First-principles data

With r2SCAN meta-GGA, we obtain for Fe6CoPd (#38) a net moment of 2.4 μB per atom.

With DFT (PBE), we obtain for Zr3Co8Al (#160) (-1.2% uniaxial strain parallel to [0001]) (remark: doubtful) a net moment of 0.4 μB per atom.

With DFT (PBE), we obtain for MnFe2CoNi2 (P2/m) (-0.8% uniaxial strain along [010]) a net moment of 2.0 μB per atom.

With PBE+U, we obtain for GdCoNi8Si2 (I41/amd) a net moment of 0.5 μB per atom.

Calculations on Ti2TaCo3 (P4/mmm) (on the lattice of Ti2TaRu3) with DFT (PBEsol) yield a net moment of 0.6 μB per atom.

Calculations on YFe4P2 (#136) with DFT (PBE) yield a net moment of 0.5 μB per atom.

With r2SCAN meta-GGA, we obtain for half-Heusler MnPtSb a net moment of 1.4 μB per atom. Experiment gives it a saturation moment per atom of 1.38 μB.

With DFT (PBEsol), we obtain for TiNbO4 (#119) (+0.8% uniaxial strain parallel to [110]) a net moment of 0.1 μB per atom.